Within PBEsol, BaCuAl₂ (space group R3̄m, No. 166) is found to have a density of states within about 0.2 eV of the Fermi energy of 0.784 states/eV per atom, a ⟨v_F⟩ of 4.151 10⁵ m/s, an isotropic shear modulus μ (Hill approximation) of 29.89 GPa, a Young's modulus (Voigt–Reuss–Hill average) of 74.18 GPa, an elastic stiffness c11 of 114.2 GPa and an elastic stiffness c12 of 26.53 GPa. GaAlSb₂ (space group R3m, No. 160) was studied in PBEsol, where its mass density equals 4.820 g/cc, its mean distance to the closest neighbouring atom equals 2.587 angstrom, its lattice parameter along the a axis equals 4.351 angstrom, its cell parameter along the c axis equals 21.45 angstrom and its mean Sb-site bond distance (CN = 4) equals 2.712 angstrom. Within vdW-DF2, HfTiSnS₆ (space group R3, No. 146) (remark: doubtful: the gap is so narrow that the bands may be inverted) is found to have a direction-averaged hole mass m_h (harmonic mean) of 0.976 m_0. Within PBEsol, Ta₃NbW₂C₃ (space group P3m1, No. 156) is found to have a formation enthalpy of -0.46 eV per atom. Zn₅SSe₄ (space group R3m, No. 160) was studied in PET-OMAD-S (machine-learned potential), where its V/N equals 21.7 Å3/atom. Within r2SCAN-L, CrAu₅ (space group Cmmm, No. 65) (-2.25% (001) biaxial strain) is found to have a net spin moment of 0.00 Bohr magnetons per atom. Within optB88-vdW, Rb2Li2GeO4 (space group C2/m) is found to have a V/N of 13.0 Å3/atom. Na₂CsNbO₄ (space group I4̄2m, No. 121) (-1% (001) biaxial strain) was studied in r2SCAN (remark: without LO-TO splitting), where its highest Γ-point phonon frequency equals 812 cm⁻¹. Within PET-OMat-S (machine-learned potential), Be4CdTe5 (space group I-4m2) is found to have a V/N of 25.1 Å3/atom. Rb₂ZnGeSe₄ (space group I4̄2m, No. 121) ((100) biaxial strain, ε_∥ = -3%, ε_⊥ = 0) was studied in PBEsol, where its lowest zone-center optical phonon frequency (negative if imaginary) equals 52.77 cm⁻¹, its mean electronic dielectric constant ε_∞ equals 6.041 and its zero-frequency electronic refractive index (directional average) equals 2.458. Within HSE06, LiRu₂Si (space group Fm3̄m, No. 225) (remark: without LO-TO splitting) is found to have a highest Γ-point phonon frequency of 523 cm⁻¹. FeMn₂Pt₂Ni₄ (space group Immm, No. 71) was studied in BEEF-vdW (remark: not the ground state), where its density of states within about 0.4 eV of the Fermi energy equals 1.286 states/eV per atom, its spin polarization P close to the Fermi level equals 2.11 % and its largest single-site spin moment (m_max) equals 3.096 μ_B. B₅PAsSb₃ (space group R3m, No. 160) (+1.5% (101̄0) biaxial strain) was studied in PBEsol, where its total energy per atom referenced to zero strain equals 6.293 meV per atom and its mean in-plane normal stress in the tension-positive convention equals 4.177 GPa. Li₂TeI₆ (space group P3̄1m, No. 162) was studied in HSE06+D3, where its calculated bandgap energy equals 2.54 eV. Within r2SCAN, CdAt₂ (space group I4̄2d, No. 122) is found to have a V/N of 46.5 Å3/atom. Rb₂BiSbO₄ (space group C2, No. 5) (+3% [100] uniaxial strain) was studied in optPBE-vdW, where its total energy per atom referenced to zero strain equals 1.851 meV per atom and its uniaxial tensile stress (negative in compression) equals 0.980 GPa. beryllium peroxide (space group Pa3̄, No. 205) was studied in r2SCAN, where its V/N equals 6.5 Å3/atom. TiPtZnIn (space group F4̄3m, No. 216) (same cell size and shape as TiNiZnIn) was studied in PBEsol, where its lowest zone-center optical phonon frequency (negative if imaginary) equals 131.4 cm⁻¹. Within HSE06+D3(BJ), InGeS₃ (space group P3̄1m, No. 162) is found to have a calculated minimum direct band gap of 2.757 eV and a direction-averaged hole mass m_h (harmonic mean) of 1.145 m_0. Within PET-OMAD-S (machine-learned potential), rutile magnesium fluoride (remark: without LO-TO splitting) is found to have a highest Γ-point phonon frequency of 500 cm⁻¹. When it is measured, the highest zone-centre phonon is 515 cm⁻¹ (polarized Raman scattering at room temperature). AgCu₆Ge (space group P6̄m2, No. 187) was studied in MACE-MPA-0 (machine-learned potential), where its bulk modulus B_0 equals 120 GPa. Mo₂P₃ (space group P6̄m2, No. 187) was studied in optPBE-vdW, where its lowest zone-center optical phonon frequency (negative if imaginary) equals 137.9 cm⁻¹. CaLaCu (space group Cmcm) was studied in WC, where its formation enthalpy equals -0.05 eV per atom. Within r2SCAN, Mg4SeTe3 (space group R3m) (-0.8% biaxial strain in the (0001) plane) is found to have a lattice parameter along the a axis of 4.442 angstrom, a cell parameter along the c axis of 44.24 angstrom, a mass density of 3.684 g/cc, a mean distance to the closest neighbouring atom of 2.702 angstrom, a shortest Te nearest-neighbour distance of 2.761 angstrom and a first-shell Te bond distance (max.) of 2.793 angstrom.